Calculated properties

crystal & symmetry & system & theory & remark & E$_f$ [eV/atom] & observed \\
\hline
ordered Hf$_{0.5}$Zr$_{0.5}$N & P$\bar{6}$m2, No. 187 & - & PET-OMAD-S (machine-learned potential) & - & -1.93 & - \\
indium gallium aluminum antimonide InGaAlSb$_3$ & Pmm2, No. 25 & - & DFT (PBEsol) & - & -0.09 & - \\
TaRuCoPt intermetallic & P4mm, No. 99 & - & DFT (PBEsol) & doubtful: it includes the strain energy of another functional's geometry & -0.13 & - \\
cadmium chromate (CdCrO$_4$) & I4$_1$/amd, No. 141 & - & DFT (PBE) & doubtful: it includes the strain energy of another functional's geometry & -1.54 & - \\
Pb2LaNbO6 & P4/mmm & - & WC & - & -2.05 & - \\
barium hydride (BaH$_2$) & Fm$\bar{3}$m, No. 225 & - & r2SCAN meta-GGA & - & -0.60 & BaH2 (Pnma): formation enthalpy -179 kJ/mol (at 298 K, by solution calorimetry) \\
HfWS$_3$Se & P3m1, No. 156 & - & r2SCAN meta-GGA & doubtful: it includes the strain energy of another functional's geometry & -1.05 & - \\
TiSi$_3$O$_8$ & R$\bar{3}$m, No. 166 & R$\bar{3}$m ordering, 38% unlike pairs & SevenNet-0+D3(BJ) (machine-learned potential) & - & -2.84 & - \\
platinum iridium nickel silicide Pt$_2$IrNiSi$_4$ & Pm, No. 6 & - & r2SCAN meta-GGA & doubtful: it includes the strain energy of another functional's geometry & -0.66 & - \\
potassium tantalum bismuth oxide K$_2$TaBiO$_6$ & P4/mmm, No. 123 & - & DFT-LDA & doubtful: it includes the strain energy of another functional's geometry & -2.19 & - \\
Cu$_2$CdSiSe$_4$ & I$\bar{4}$, No. 82 & - & PBE+D3(BJ) & - & -0.31 & - \\
AgAuBr2 & P3m1 & - & r2SCAN+D4 & doubtful: it includes the strain energy of another functional's geometry & -0.26 & - \\
AgAu$_2$Sn intermetallic & F$\bar{4}$3m, No. 216 & - & RPBE & - & -0.02 & - \\
ThCu$_2$ intermetallic & P6/mmm, No. 191 & - & r2SCAN+rVV10 & - & -0.18 & - \\
CdBe4S5 & R3m & - & DFT (PBEsol) & - & -0.91 & - \\
AlB$_3$N$_3$As & P3m1, No. 156 & - & r2SCAN+D3(BJ) & doubtful & -0.14 & - \\
NbSiC$_2$ & P3m1, No. 156 & - & SevenNet-0 (machine-learned potential) & - & -0.09 & - \\
Lu$_3$ScAg$_4$ intermetallic & Im$\bar{3}$m, No. 229 & - & vdW-DF2 & doubtful: it includes the strain energy of another functional's geometry & -0.28 & - \\
Pt2Pd2GeSn & Pmmm & - & DFT-LDA & doubtful: it includes the strain energy of another functional's geometry & -0.33 & - \\
ScB7N8 & Imm2 & - & SevenNet-0 (machine-learned potential) & doubtful: it includes the strain energy of another functional's geometry & -0.80 & - \\
cesium triiodide (CsI$_3$) & I4/mmm, No. 139 & - & PBE+D3(BJ) & - & -0.93 & CsI3 (orthorhombic, Pnma): formation enthalpy -361 kJ/mol \\
Ti3Pb & P63/mmc & - & DFT (PBE) & - & -0.06 & - \\
manganese vanadium lead oxide Mn$_2$VPb$_2$O$_8$ & P2$_1$/m, No. 11 & - & PBE+U & - & -1.80 & - \\
AgCu5Sn2 & Pm & - & revPBE & doubtful: it includes the strain energy of another functional's geometry & 0.11 & - \\
TaWCN & P3m1 & - & WC & doubtful: it includes the strain energy of another functional's geometry & -0.65 & - \\
iron vanadium tantalum oxide FeV$_4$TaO$_{12}$ & Cmmm, No. 65 & - & r2SCAN meta-GGA & not the ground state; doubtful: it includes the strain energy of another functional's geometry & -2.56 & - \\
MgW$_2$ intermetallic & Fd$\bar{3}$m, No. 227 & - & PW91 & - & 0.50 & - \\
Cs$_2$Pb$_2$Br$_3$I$_3$ & Pmmm, No. 47 & - & DFT (PBE) & doubtful: it includes the strain energy of another functional's geometry & -1.40 & - \\
ordered Ga$_{1.5}$Al$_{0.5}$O$_3$ & R$\bar{3}$, No. 148 & - & DFT (PBEsol) & - & -2.22 & - \\
gallium aluminum arsenide Ga$_5$AlAs$_6$ & C222, No. 21 & - & DFT (PBEsol) & doubtful: it includes the strain energy of another functional's geometry & -0.31 & - \\
cadmium tin oxide CdSn$_5$O$_6$ & P4mm, No. 99 & - & DFT-LDA & doubtful: it includes the strain energy of another functional's geometry & -1.38 & - \\
ScB2N3 & Fmm2 & - & DFT-LDA & doubtful: it includes the strain energy of another functional's geometry & -1.02 & - \\